Computed values

crystal & symmetry & system & measured & theory & remark & cell volume per atom [Å3/atom] \\
\hline
Ta3MoN2 & P-3m1 & P-3m1 configuration, 25% heteroatomic pairs & - & r²SCAN & - & 13.1 \\
Y3Zn2Ga & P-3m1 & +1.6% isotropic strain within the (0001) plane & - & r²SCAN & - & 23.3 \\
Sr2Ca2Sb2Se & I4/mmm & at 1 GPa & - & r²SCAN & - & 34.1 \\
ordered CdSe0.2Te0.8 & I-4 & - & - & PBEsol & - & 32.9 \\
C2H8CaN2O4Te2 & P21/c & at 8 GPa & - & r2SCAN+rVV10 & - & 10.5 \\
Ti5In4Ga & P4/mmm & +3% uniaxial strain along [110] & - & PET-OMat-S (machine-learned potential) & - & 18.7 \\
CaCoPtSi2 & I-4m2 & - & - & HSE06 & doubtful & 16.7 \\
TiNi3 & P21/m & - & TiNi3 (P63/mmc): volume 11.67 Å³/atom (diffraction) & r²SCAN & - & 11.5 \\
TaSi & Cmmm & - & - & PBEsol & - & 15.3 \\
chalcopyrite CuGaS2 & - & - & volume 18.72 Å³/atom (diffraction) & HSE06 & - & 18.9 \\
Ge2Te5 & C2/m & - & - & HSE06 & - & 32.9 \\
ordered MgZr0.5Ti0.5Pt2Bi2 & I-4 & - & - & PBEsol & - & 22.0 \\
TiSSe & I212121 & +2% uniaxial strain parallel to [010] & - & r²SCAN & - & 28.1 \\
V2TiSi2C5 & P3m1 & - & - & PET-MAD-S 1.6 (machine-learned potential) & - & 11.3 \\
NaNiO2 & P2/c & - & NaNiO2 (C2/m): volume 9.98 Å³/atom (diffraction) & SevenNet-0 (machine-learned potential) & - & 10.3 \\
Ta2MnFeIr2Al2 & P-4m2 & - & - & HSE06 & - & 14.1 \\
ordered In0.4Al0.6As0.2P0.8 & R3m & -0.8% isotropic strain within the (0001) plane & - & HSE06 & - & 22.7 \\
KSbN2 & Fd-3m & - & - & r2SCAN+rVV10 & - & 21.4 \\
FeIrNiAl & Pmmm & - & - & PET-OMat-S (machine-learned potential) & - & 12.8 \\
Cs4KCuO2S & P4/mmm & - & - & r²SCAN & - & 33.8 \\
Mn3Se4 & P63/m & - & - & PET-OMat-S (machine-learned potential) & - & 22.4 \\
MgPd5Al4 & P4/mmm & - & - & PBEsol & - & 14.4 \\
rutile MgF2 & - & - & volume 10.73 Å³/atom (diffraction) & PBEsol & - & 11.0 \\
RuRhCo2Al4 & I4/mmm & +1.5% biaxial strain in the (001) plane & - & SevenNet-l3i5 (machine-learned potential) & - & 12.8 \\